{"compound": "TaHf3P", "space_group": "#221", "method": "PBEsol", "near-Fermi-level density of states (DOS, window half-width ≈ 0.2 eV) [states/eV per atom]": 0.698, "Hill shear modulus [GPa]": 69.16, "Hill Young's modulus E_H [GPa]": 177.6, "elastic modulus C11 [GPa]": 307.5, "elastic modulus C12 [GPa]": 52.08, "elastic modulus C44 [GPa]": 44.70}
{"compound": "NiS", "space_group": "#216", "method": "PBEsol", "remark": "without LO-TO splitting", "top zone-centre optical mode [cm^-1]": 358, "expt.": "NiS (R3m): highest zone-centre phonon = 370 cm⁻¹ (Raman)"}
{"compound": "RuW2NbC4", "space_group": "#35", "method": "HSE12s+SOC", "near-Fermi-level density of states (DOS, window half-width ≈ 0.2 eV) [states/eV per atom]": 0.171}
{"compound": "Mo3Ti", "space_group": "#71", "method": "PBEsol", "near-Fermi-level density of states (DOS, window half-width ≈ 0.4 eV) [states/eV per atom]": 0.775, "maximum zone-centre vibrational frequency of the computational cell [cm^-1]": 299.3}
{"compound": "Bi4Se2S", "space_group": "#166", "system": "at 4.5 GPa", "method": "HISS", "calculated band gap E_g [eV]": 0.0}
{"compound": "Ta4CN", "space_group": "#164", "method": "AM05", "volume per atom [A^3/atom]": 13}
{"compound": "NaH2N", "space_group": "#113", "method": "r2SCAN+D3(BJ)", "volume per atom [A^3/atom]": 9, "expt.": "NaH2N (Fddd): volume = 11.79 Å³/atom (diffraction)"}
{"compound": "InBiCl6", "space_group": "P312", "method": "HSE06+D3", "frequency of the lowest Γ-point optical mode (negative values denote imaginary frequencies) [cm^-1]": 37.26}
{"compound": "La3Ag", "space_group": "P4/mmm", "system": "on the lattice of La3Cu", "method": "LDA", "near-Fermi-level density of states (DOS, window half-width ≈ 0.2 eV) [states/eV per atom]": 1.283, "Fermi-surface average of v_F [10⁵ m/s]": 3.431}
{"compound": "Al2MgGeN4", "space_group": "#121", "system": "+3% biaxial strain in the (100) plane", "method": "HSE06+BSE", "refractive index at 589 nm including excitonic effects": 2.311}
{"compound": "ZnAsS3", "space_group": "#12", "system": "+1% biaxial strain in the (001) plane", "method": "r2SCAN+D3(BJ)", "remark": "without LO-TO splitting", "top zone-centre optical mode [cm^-1]": 419}
{"compound": "ScHfB4", "space_group": "#191", "method": "AM05", "volume per atom [A^3/atom]": 10}